First-principles data

Ca3SiO [Imma] / GGA-PBEsol / a 6.588 Å / unit-cell parameter b 9.333 Å / unit cell dimension c 6.615 Å / crystal density 2.683 g/cm^3 / average nearest-neighbour interatomic distance 2.485 Å / avg. distance from Si to its 12 NNs 3.304 Å [experiment: a = 6.67, b = 9.43, c = 6.67 Å (powder X-ray diffraction, on the paper's own axes)]
CoAgSi4 [R-3m] / GGA-PBEsol / a 3.793 Å / unit cell dimension c 21.77 Å
ordered WS1.5Te0.5 [Pmn21] / PBE+D3(BJ) / a 3.236 Å / unit-cell parameter b 5.567 Å / unit cell dimension c 12.73 Å
sulvanite-type copper niobium sulfide, phosphorus substituting for sulfur, 12.5% P doping / GGA-PBEsol / a 5.414 Å / ⟨d⟩ from the doped site to its 4 NNs 2.327 Å / relative change in volume per atom 0.058 %
BaTi2As2O [P4/mmm], nitrogen substituting for oxygen, substitution level 1/4 / GGA-PBEsol / a 4.020 Å / unit cell dimension c 7.161 Å / ⟨d⟩ from the doped site to its 4 NNs 1.983 Å / relative change in volume per atom -0.397 %
Fe2S3O12 [R-3], Al substituting for Fe (site 2 of 2), 1 in 4 / GGA-PBEsol / a 8.203 Å / unit cell dimension c 22.17 Å / ⟨d⟩ from the doped site to its 6 NNs 1.890 Å / relative change in volume per atom -2.809 %
PbGePBr [Pmn21] / rev-vdW-DF2 / a 3.869 Å / unit-cell parameter b 11.44 Å / unit cell dimension c 4.613 Å
Ni2Ga3 [P-3m1] / GGA-PBE / a 4.076 Å / unit cell dimension c 4.934 Å / crystal density 7.641 g/cm^3 / average nearest-neighbour interatomic distance 2.457 Å / closest atom–atom distance 2.455 Å [experiment: a = 4.06, c = 4.9 Å (D5_13 type)]